## Y10In3Te3 (#189), Se on the Te site, 1 in every 6 substituted
LDA results
remark: doubtful: it includes the strain energy of another functional's geometry
energy of substitution: -0.34 eV

## ordered Sn0.25Ge0.75Se0.875Te0.125 (#6)
r2SCAN+rVV10 results
lattice constant a: 9.154 Å
lattice constant b: 3.921 Å
unit-cell edge length c: 11.26 Å

## Pd2Si (#189)
HSEsol results
mean density of states in a window of roughly ±0.4 eV centred on E_F: 0.163 states/eV per atom

## B-Ta2O5, Ge on the Ta site, 1 in every 8 substituted
HSE06 results
lattice constant a: 12.78 Å
lattice constant b: 4.847 Å
unit-cell edge length c: 5.497 Å
⟨d⟩ from the doped site to its 6 NNs: 1.904 Å
ΔV/V (per-atom volumes): -1.438 %

## Cs2AgNbS4 (Fddd), (010) surface, 17.6 Å film
HSE06 results
CBM depth below vacuum: 2.64 eV

## TaGaOBr4 (#1)
rev-vdW-DF2 results
computed bandgap: 1.25 eV

## GeBi2Te4 (#166), Ti on the Bi site, 1 in every 8 substituted
optB86b-vdW results
computed largest gap near E_F: 0.702 eV
computed highest occupied to lowest unoccupied eigenvalue gap: 0.000 eV
measured: undoped GeBi2Te4 (R-3m): band gap 0.2 eV

## La4Zr3O12 (#148), Cl on the O site (4-fold site), 1 in every 24 substituted
r2SCAN+D3(BJ)-ATM results
M_tot per cell: 0.999 μB
maximum local spin moment: 0.134 μB

## rhombohedral EuOF
r2SCAN results
maximum local spin moment: 5.878 μB

## Hf2TiC2 (C2/m), (001) surface, 11.7 Å film
r2SCAN+SOC results
remark: doubtful: it includes the strain energy of another functional's geometry
surface energy per unit area: 2.17 J m-2

## Li3VOF5 (#1), neutral missing Li atom (site 1 of 3), 30 atoms/cell
r2SCAN results
M_tot per cell: 2 μB
maximum local spin moment: 0.684 μB

## Zn2GaPN4 (#82), (100) facet, d_slab = 11.1 Å
HSE06 results
CBM depth below vacuum: 4.95 eV

## Pb6SSe3Te2 (C2/m)
PBEsol results
E_f: -0.47 eV/atom

## BaIrP (Cmce), (001) surface, 15.4 Å film
r2SCAN results
average nearest-neighbour interatomic distance: 2.583 Å
extent of the slab's atomic coordinates along the surface normal: 14.05 Å
minimum interatomic distance: 2.159 Å

## Zr5Pb3P (#193), Se on the P site, 1 in every 4 substituted
PBEsol results
mean density of states in a window of roughly ±0.4 eV centred on E_F: 0.531 states/eV per atom

## ZrSnS3Se (Cm), sheet, 2 layers
HSE06+D3 results
remark: doubtful
valence band maximum below the vacuum level: 6.89 eV

## YNi4ZnSn2 (#166), (11-20) facet, d_slab = 6.3 Å
PBEsol results
surface energy per unit area: 1.46 J m-2

## Y6Rh5Cu (#65)
N12 results
computed bandgap: 0.00 eV

## TiAuZnAl (#10)
PBEsol results
mean density of states in a window of roughly ±0.4 eV centred on E_F: 0.596 states/eV per atom
Voigt–Reuss–Hill shear modulus: 65.46 GPa
Hill-averaged Young's modulus: 169.1 GPa
Voigt-Reuss-Hill Poisson ratio ν_VRH: 0.292
longitudinal wave velocity of the polycrystalline aggregate: 4.941 km s⁻¹
polycrystalline shear wave velocity: 2.679 km s⁻¹

## CaCo6As4 (#187), Rh on the Co site (11-fold site), 1 in every 18 substituted
r2SCAN results
energy of substitution: -0.70 eV

## Nb4CoAs (#124), (101) facet, d_slab = 5.9 Å
vdW-DF-C09 results
mean density of states in a window of roughly ±0.2 eV centred on E_F: 0.960 states/eV per atom

## BiVO4 (#5), (100) facet, d_slab = 12.6 Å
HSE06 results
valence band maximum below the vacuum level: 8.61 eV

## V3Ag2 (#139)
r2SCAN results
mean density of states in a window of roughly ±0.4 eV centred on E_F: 0.771 states/eV per atom

## YSc3C2S2 (P3m1), neutral S vacancy (next to 6 Sc), 32-atom cell, from the pure elements
r2SCAN results
E_f: 4.65 eV